First-principles data

* ZnZr3Ti2 (P4/mmm): r2SCAN-L average volume per atom 20 Å^3/atom
* RbOsF6 (R-3m): optB86b-vdW maximum site-projected spin moment 2.173 μ_B
* CdZn3O4 (P-4m2), +1% uniaxial strain along [001]: MACE-MPA-0 (machine-learned potential) E_strain 0.218 meV per atom, stress along the uniaxial loading direction (positive for tension) 0.529 GPa
* tetragonal copper indium chloride (CuInCl4) (I-4, #82): vdW-DF-cx Hill shear modulus 6.32 GPa, VRH Young's modulus 16.25 GPa, elastic stiffness coefficient c11 16.16 GPa, elastic stiffness coefficient c12 10.18 GPa, elastic stiffness coefficient c13 10.57 GPa
* Li2InRhO4 (P2/m): r2SCAN meta-GGA a 5.187 Å, lattice constant b 3.117 Å, c 5.305 Å, calculated density 6.077 g/cm3, average nearest-neighbor distance 2.116 Å, β (conventional cell) 109.7 deg
* triclinic ZnCdSn2P3As (P1, #1), -1% biaxial strain parallel to (001): HSE06 hybrid DFT (remark: without LO-TO splitting) highest Γ-point phonon frequency 351 cm^-1
* CaLa3 (P-6m2): DFT (PBEsol) incompressibility 25 GPa
* cubic aluminum telluride (AlTe) (Fm-3m, #225): r2SCAN+SOC density of states within about 0.2 eV of the Fermi energy 0.436 states/eV per atom
* cubic Zr-Ga compound Zr3Ga (Pm-3n, #223), using the Ti3Ga cell parameters: MS-B86bl density of states within about 0.2 eV of the Fermi energy 0.994 states/eV per atom
* orthorhombic indium gallium aluminum antimonide (InGa2AlSb4) (Amm2, #38), -3% biaxial strain parallel to (100): HSE06 hybrid DFT computed E_g 0.7 eV
* hexagonal Zr-Ag-In compound ZrAgIn (P63/mmc, #194): HSE12s average volume per atom 21 Å^3/atom
* trigonal rubidium sodium platinum carbide (RbNaPtC2) (P3m1, #156): DFT-LDA softest optical mode frequency at q = 0 (negative if unstable) 42.12 cm^-1
* trigonal SnGe5Se5Te (P3m1, #156): DFT (PBEsol) elastic stiffness coefficient c33 55.14 GPa, elastic stiffness coefficient c44 31.14 GPa, Voigt-Reuss-Hill Poisson ratio ν_VRH 0.253, longitudinal sound velocity v_l (polycrystalline) 3.758 km/s, isotropic aggregate V_S 2.160 km/s, elastic Debye temperature θ_D 250.3 K
* stannite-type Cu2ZnGeSe4, shear strain of +5.4% between the [001] and [100] directions: BEEF-vdW E_strain 7.320 meV per atom, shear stress 1.873 GPa
* monoclinic rubidium sodium magnesium oxide (RbNaMgO2) (C2/c, #15), +3% biaxial strain parallel to (001): PBEsol+D3(BJ) average volume per atom 16 Å^3/atom
* orthorhombic ordered CdSe0.6Te0.4 (Imm2, #44): DFT (PBEsol) (remark: without LO-TO splitting) highest Γ-point phonon frequency 188 cm^-1
* cubic Nb-Ir-Ti-Al compound NbIrTiAl (F-43m, #216): HSE06 hybrid DFT (remark: not the ground state) softest optical mode frequency at q = 0 (negative if unstable) 170.1 cm^-1
* trigonal InGa3P2Sb2 (P3m1, #156), -1.5% biaxial strain parallel to (0001): PET-OMat-S (machine-learned potential) (remark: without LO-TO splitting) highest Γ-point phonon frequency 335 cm^-1
* rhombohedral magnesium scandium tin oxide (MgSc2SnO6) (R3, #146), at a pressure of 8 GPa: SCAN+rVV10 average volume per atom 11 Å^3/atom
* CuAlSn2O6 (R3), at 8 GPa: DFT (PBEsol) softest optical mode frequency at q = 0 (negative if unstable) 95.15 cm^-1
* monoclinic TiMoS3Se (Cm, #8), using the TiZrS3Se cell parameters: rVV10 computed E_g 0.0 eV
* tetragonal niobium arsenide (NbAs) (I41md, #109), +2.4% biaxial strain parallel to (100): HSE06 hybrid DFT computed E_g 0.0 eV; vs experiment: unstrained NbAs (I41md): band gap 0 eV (a metal, no gap)
* monoclinic AlGaAsSb (Cc, #9): DFT (PBEsol) (remark: without LO-TO splitting) highest Γ-point phonon frequency 342 cm^-1
* hexagonal Hf-Au compound HfAu2 (P6/mmm, #191), using the HfCu2 cell parameters: N12 computed E_g 0.0 eV